Simulation summary

Q: What does r2SCAN give for Sc2MgN [P63/mmc]?
A: The shear modulus G is 39 GPa and the Young modulus is 100 GPa.

Q: What does r²SCAN+rVV10 give for Cu6AuGe [P-6m2]?
A: The shear modulus G is 48 GPa and the Young modulus is 131 GPa.

Q: What does r2SCAN give for SrY2Se3 [P-3m1]?
A: The shear modulus G is 33 GPa and the Young modulus is 84 GPa.

Q: What does r²SCAN+U give for Gd7Ti8O26 [P1]?
A: The shear modulus G is 67 GPa and the Young modulus is 172 GPa.

Q: What does r2SCAN give for BaGa4O7 [C2/c]?
A: The shear modulus G is 37 GPa and the Young modulus is 99 GPa.

Task: estimate the r²SCAN+rVV10 result for MnTiSe4 [P2/m].
Answer: shear modulus G 20 GPa and Young modulus 49 GPa

Task: estimate the r²SCAN+U result for spinel Cu2GeO4.
Answer: shear modulus G 61 GPa and Young modulus 157 GPa

Q: What does r²SCAN+rVV10 give for KCaPt6B2 [P6/mmm]?
A: The shear modulus G is 51 GPa and the Young modulus is 138 GPa.

Task: estimate the r²SCAN+rVV10 result for wurtzite InAs.
Answer: shear modulus G 28 GPa and Young modulus 72 GPa
Experiment gives InAs (F-43m) a shear modulus of 29.5 GPa (isotropic average of measured elastic constants) and a Young's modulus of 74 GPa.

Task: estimate the r²SCAN+rVV10 result for Rb3AuSn4 [Pmmn].
Answer: shear modulus G 9 GPa and Young modulus 22 GPa

Task: estimate the r2SCAN result for Sc3Se [Pnma].
Answer: shear modulus G 43 GPa and Young modulus 106 GPa

Task: estimate the r2SCAN result for Au2CdSn [Pm].
Answer: shear modulus G 12 GPa and Young modulus 35 GPa

Q: What does r2SCAN give for Dy5InAl2 [I4/mcm]?
A: The shear modulus G is 32 GPa and the Young modulus is 80 GPa.

Task: estimate the r2SCAN result for V16TeSe15 [Fmm2].
Answer: shear modulus G 51 GPa and Young modulus 127 GPa

Q: What does r2SCAN give for BaAg2In2 [Pnma]?
A: The shear modulus G is 16 GPa and the Young modulus is 43 GPa.

Task: estimate the r2SCAN result for Mn24Al5 [I-43m].
Answer: shear modulus G 61 GPa and Young modulus 144 GPa

Task: estimate the r²SCAN+rVV10 result for Na2HfSi2O7 [P-1].
Answer: shear modulus G 50 GPa and Young modulus 123 GPa

Task: estimate the r2SCAN result for BaPd3Cu2 [P6/mmm].
Answer: shear modulus G 45 GPa and Young modulus 117 GPa

Q: What does r²SCAN+rVV10 give for rock-salt SnTe?
A: The shear modulus G is 32 GPa and the Young modulus is 78 GPa.
In experiments on it, the shear modulus is 20.8 GPa (isotropic average of measured elastic constants) and the Young's modulus is 51.2 GPa (ultrasonic pulse echo).

Task: estimate the r2SCAN result for Pr2W3O12 [C2/c].
Answer: shear modulus G 34 GPa and Young modulus 87 GPa

Q: What does r²SCAN+rVV10 give for La4Bi2S9 [Pnma]?
A: The shear modulus G is 33 GPa and the Young modulus is 86 GPa.

Task: estimate the r2SCAN result for Ti4TaC4 [C2/m].
Answer: shear modulus G 165 GPa and Young modulus 398 GPa

Task: estimate the r²SCAN+U result for CaLaGaMoO6 [Pc].
Answer: shear modulus G 76 GPa and Young modulus 201 GPa

Q: What does r2SCAN give for Cd24Zn7NiO32 [Cm]?
A: The shear modulus G is 19 GPa and the Young modulus is 54 GPa.

Q: What does r²SCAN+rVV10 give for AgMg2GaSe4 [I-42m]?
A: The shear modulus G is 17 GPa and the Young modulus is 46 GPa.

Task: estimate the r2SCAN result for akimotoite (MgSiO3).
Answer: shear modulus G 134 GPa and Young modulus 333 GPa
When it is measured, the shear modulus is 132 GPa (akimotoite). When MgSiO3 (phase not stated) is measured, the Young's modulus is 90 GPa (ceramic).

Task: estimate the r2SCAN result for Zr5Tl2C3 [R-3m].
Answer: shear modulus G 91 GPa and Young modulus 223 GPa

Q: What does r2SCAN give for TaRu4Ga3 [I4/mmm]?
A: The shear modulus G is 119 GPa and the Young modulus is 306 GPa.

Task: estimate the r2SCAN result for Ca2CoNi2As3 [Immm].
Answer: shear modulus G 52 GPa and Young modulus 131 GPa

Task: estimate the PBEsol result for Sc3P2S [Immm].
Answer: shear modulus G 73 GPa and Young modulus 179 GPa

Task: estimate the r²SCAN+rVV10 result for CuAlTeS [Cc].
Answer: shear modulus G 32 GPa and Young modulus 84 GPa

Q: What does LDA give for Ta2CTe2 [P-3m1]?
A: The shear modulus G is 60 GPa and the Young modulus is 140 GPa.